{"compound": "1T-SnSe2", "space_group": "P-3m1", "system": "sheet, 3 layers", "method": "r²SCAN", "ionization potential [eV]": 6.23}
{"compound": "(100)-oriented orthorhombic LiP5 surface", "space_group": "Pna2_1", "system": "film thickness 15.7 Å", "method": "HSE06@PBE", "ionization potential [eV]": 4.90}
{"compound": "(11-20)-oriented rhombohedral InGaAsSb surface", "space_group": "R3m", "system": "film thickness 6.5 Å", "method": "GGA-PBE", "ionization potential [eV]": 4.76}
{"compound": "(010)-oriented orthorhombic Ga2AlN3 surface", "space_group": "Immm", "system": "film thickness 6.2 Å", "method": "GGA-PBEsol", "ionization potential [eV]": 4.59}
{"compound": "(110)-oriented orthorhombic SnSSe surface", "space_group": "Imma", "system": "film thickness 5.3 Å", "method": "LDA", "ionization potential [eV]": 5.59}
{"compound": "InBAlAs3", "space_group": "Imm2", "system": "(100) surface, 3.8 Å film", "method": "LDA", "ionization potential [eV]": 4.67}
{"compound": "(010)-oriented monoclinic SiO2 surface", "space_group": "Cc", "system": "film thickness 4.4 Å", "experiment": "SiO2 (amorphous): ionisation energy 9.4 eV", "method": "GGA-PBE", "ionization potential [eV]": 8.28}
{"compound": "(11-20)-oriented rhombohedral Cd2SSe surface", "space_group": "R-3m", "system": "film thickness 8.0 Å", "method": "PW91", "ionization potential [eV]": 5.10}
{"compound": "(0001)-oriented hexagonal K3P surface", "space_group": "P6_3/mmc", "system": "film thickness 15.2 Å", "method": "GGA-PBEsol", "ionization potential [eV]": 2.11}
{"compound": "zinc-blende GaN", "space_group": "F-43m", "system": "(110) surface, 8.0 Å film", "experiment": "GaN (P63mc): ionisation energy 7.5 eV (p-type; sum of electron affinity and band gap)", "method": "r²SCAN", "ionization potential [eV]": 5.96}
{"compound": "(11-20)-oriented rhombohedral ZnSiN2 surface", "space_group": "R3m", "system": "film thickness 6.2 Å", "method": "PBE0@PBE", "ionization potential [eV]": 7.03}
{"compound": "3R-WS2", "system": "nanosheet, number of layers: 1", "experiment": "WS2 (R3m): ionisation energy 5.74 eV (film, 1 layer)", "method": "r²SCAN+rVV10", "ionization potential [eV]": 5.91}
{"compound": "(11-20)-oriented rhombohedral Zn2SSe surface", "space_group": "R3m", "system": "film thickness 7.9 Å", "method": "HSE06@PBE", "ionization potential [eV]": 6.63}
{"compound": "rock-salt PbSe", "space_group": "Fm-3m", "system": "(001) surface, 9.1 Å film", "method": "GGA-PBEsol", "ionization potential [eV]": 4.46}
{"compound": "(0001)-oriented beta-Sn3N4 surface", "system": "film thickness 3.4 Å", "experiment": "Sn3N4 (Fd-3m): ionisation energy 5.9 eV (film)", "method": "GGA-PBEsol", "ionization potential [eV]": 6.14}
{"compound": "hexagonal InGaSe2", "space_group": "P6_3mc", "system": "nanosheet, N = 3 layers", "method": "PBE+D3(BJ)", "remark": "doubtful", "ionization potential [eV]": 5.68}